Simulation summary

DFT-HSE06 run on NaBaTaReO6 (P6_3mc) finished: ΔHf = -2.42 eV/atom
DFT-HSE06 run on sinhalite (MgAlBO4) finished: theoretical minimum direct band gap = 8.38 eV
r2SCAN+U run on nickel hafnium oxide (Ni2HfO4) (Cmmm) finished: theoretical Eg = 3.20 eV
DFT-r2SCAN run on strontium magnesium oxide (Sr2Mg3O5) (Pmmm) finished: cell volume per atom = 12.7 Å³ per atom
DFT-r2SCAN run on intermetallic VPdAu (Pmmn) finished: K0 = 153 GPa
DFT-r2SCAN run on NiAl2GeO6 (R3), (01-12) surface plane (remark: may be polar) finished: surface energy per unit area = 1.85 J/m2
DFT-r2SCAN run on iron oxide (FeO) (C2/m) finished: theoretical Eg = 0.00 eV
DFT-r2SCAN run on iron aluminum boride (FeAlB) (Cmcm) finished: density ρ = 5.16 g/cm³, decomposition energy (negative if stable) = 99 meV per atom, cohesive energy (E_coh) = 5.00 eV/atom, density of states at the Fermi energy = 0.23 per eV per atom
DFT-r2SCAN run on magnesium iron hydride (Mg2FeH6) (Fm-3m) finished: density ρ = 2.85 g/cm³, decomposition energy (negative if stable) = -132 meV per atom, cohesive energy (E_coh) = 2.78 eV/atom [experimental value: density = 2.74 g/cm³]
DFT-r2SCAN run on nickel palladium telluride (Ni3Pd13Te2) (C2/m) finished: K0 = 154 GPa
DFT-PBEsol run on bismuth oxide (Bi2O3) (P31c) finished: K0 = 46 GPa [experimental value: bulk modulus = 32.8 GPa (equation of state from high-pressure diffraction)]
r2SCAN+rVV10 run on copper tungsten fluoride (CuWF8) (Pnma) (remark: the magnetic order is undecided) finished: largest atom-resolved magnetic moment = 0.77 Bohr magnetons, magnetisation μ0M = 0.09 T, energetic preference for ferromagnetism over the lowest-lying alternative ordering = 0.0 meV per magnetic atom
r2SCAN+rVV10 run on Sn3GeTe4 (Pm) finished: density ρ = 6.24 g/cm³, decomposition energy (negative if stable) = 32 meV per atom, cohesive energy (E_coh) = 3.26 eV/atom
DFT-r2SCAN run on Ti3SnN (Pm-3m) finished: cell volume per atom = 14.9 Å³ per atom
r2SCAN+U run on MnTi2GeO6 (P1) finished: magnetic moment per atom = 0.30 μB/atom
DFT-r2SCAN run on La2FeTiSiN3 (P21/m) finished: elastic shear modulus = 64 GPa, modulus of elasticity = 161 GPa